Calculated properties

formula; space group; system; functional; remark; result; experiment
GaBAsSb; R3m; -; PBE+D3; -; B0 76 GPa; -
MgHgSe2; R3m; -; RPBE+U; -; computed Eg (direct) 0.277 eV; -
lithium gallium disulfide; P-3m1; -1.5% biaxial strain in the (0001) plane; PBE; -; mean atomic volume 16 Å3/atom; unstrained LiGaS2 (Pna21): volume = 20.01 Å³/atom (diffraction)
NbMo; Cmm2; -1.5% biaxial strain in the (001) plane; PET-OMAD-S (machine-learned potential); -; "strain energy Es 6.017 meV/atom; average in-plane stress (tensile positive) -4.007 GPa"; -
hexagonal Laves phase YOs2; -; -; TPSS; -; computed E_gap 0.0 eV; band gap = 0 eV (a metal, no gap)
GaY2BN4; Pmm2; -; HSE06@PBE; -; computed Eg (direct) 1.271 eV; -
Pb4SSe2Te; C2/m; +1% uniaxial strain along [010]; PBEsol; -; "cell length a 14.33 angstrom; unit-cell edge length b 4.383 angstrom; c-axis lattice parameter 7.480 angstrom; mass density 8.217 g cm⁻³; mean nearest-neighbour distance 3.035 angstrom; minimum first-shell coordination distance d_min of Se 3.057 angstrom"; -
Zr2FeSe2S2; Cm; -; SevenNet-l3i5+D3(BJ) (machine-learned potential); -; lowest optical phonon frequency at Γ (imaginary shown as negative) 62.46 1/cm; -
LiSrTiH6; F-43m; -; PBEsol; -; largest local spin magnetic moment μ_spin 0.642 Bohr magnetons; -
tetragonal lead(II) titanate; P4mm; -; r2SCAN; -; mean atomic volume 13 Å3/atom; volume = 12.68 Å³/atom (298 K, diffraction)
BiSbSeTe2; -; 2D sheet; HSE06; doubtful; EA 4.1 eV; -
zirconium tin selenide (ZrSnSe4); P2/m; +3% biaxial strain in the (100) plane; r2SCAN; -; computed E_gap 0.0 eV; -
thallium niobium vanadium oxide (TlNb2VO8); C2/c; -; r2SCAN; -; net magnetization 0.0 μB/atom; -
Ru4Ge3Si; R3; -2% biaxial strain in the (11-20) plane; PET-MAD-S 1.6 (machine-learned potential); -; mean atomic volume 14 Å3/atom; -
cadmium zinc sulfide (CdZn3S4); P3m1; +3% biaxial strain in the (0001) plane; PET-OMat-S+D3(BJ) (machine-learned potential); -; "strain energy Es 14.51 meV/atom; average in-plane stress (tensile positive) 3.577 GPa"; -
HfSSe; P3m1; -; PBE+D3(BJ); doubtful; mean atomic volume 23 Å3/atom; -